GaAlCu2Co2As2 (space group Pm), +2.4% (100) biaxial strain, out-of-plane dimension fixed by PBE => N(E) within ~0.2 eV of EF 0.436 states/eV per atom, energy relative to the unstrained structure 12.34 meV atom⁻¹, average of the two in-plane principal stresses (tension taken as positive) 5.492 GPa
CuAl (space group P-1), +2% strain along the [001] axis, no transverse cell relaxation by LDA => N(E) within ~0.2 eV of EF 0.221 states/eV per atom
tiemannite (HgSe) by PBEsol+D3 (remark: without LO-TO splitting) => highest Γ-point phonon frequency 137 cm^-1; vs measured: highest zone-centre phonon = 133 cm⁻¹ (90 K, Raman scattering)
AlGaIn2N4 (space group P3m1) by PET-OMat-S (machine-learned potential) => formation energy -0.38 eV atom⁻¹
Mo4SSe3Te4 (space group Pm), -2.4% axial strain in the [010] direction by r2SCAN+rVV10 => cell volume per atom 22.5 Å3/atom
GeF2 (space group Pnma) by LDA (remark: doubtful) => directional harmonic mean hole mass ⟨1/mh*⟩⁻¹ 7.242 m_0
HfTiZr2O8 (space group I-42m), -1.5% uniaxial strain along [001] by PBE => energy relative to the unstrained structure 2.228 meV atom⁻¹, uniaxial normal stress (compression negative) -4.034 GPa
Ge5Si3 (space group P3m1), -0.8% uniaxial strain along [11-20] by CHGNet 0.3.0 (machine-learned potential) => cell volume per atom 22.5 Å3/atom
Mo5Ti3CN7 (space group Cm) by PW91 => calculated band-gap energy 0.00 eV
alpha-Sn (space group Fd-3m), +1.6% uniaxial strain along [001] by GFN1-xTB (tight binding) => softest optical mode frequency at q = 0 (negative if unstable) 212.5 cm^-1
α-IrNa2O3 by HSEsol => largest on-site spin moment 0.598 μB; vs measured: ordered moment = 0.22 μB (for Ir, at a low temperature, by neutron diffraction, on a single crystal)
cubic PbCsBr3, -2.4% axial strain in the [111] direction by SevenNet-l3i5 (machine-learned potential) => cell volume per atom 43.2 Å3/atom; vs measured: unstrained PbCsBr3 (Pm-3m): volume = 40.45 Å³/atom (diffraction)
AlB2-type ScB2, -1% axial strain in the [1-100] direction by MACE-MPA-0 (machine-learned potential) => softest optical mode frequency at q = 0 (negative if unstable) 372.8 cm^-1
In4La3Li (space group I4mm) by SevenNet-0 (machine-learned potential) => modulus of rigidity (Hill average) 9.48 GPa, E_VRH 26.45 GPa, second-order elastic constant C11 55.98 GPa, second-order elastic constant C12 35.90 GPa, second-order elastic constant C13 36.46 GPa, second-order elastic constant C33 48.87 GPa
Co7Fe (space group P4/mmm) by PBEsol => a-axis lattice constant 3.471 Å, c-axis length 6.973 Å, density 9.258 g/cc, mean NN distance 2.445 Å, shortest center-to-vertex distance in the Fe coordination polyhedron 2.454 Å, largest Fe–ligand distance in the first coordination shell 2.478 Å
Bi2Hg (space group Fmmm) by revPBE => cell volume per atom 33.2 Å3/atom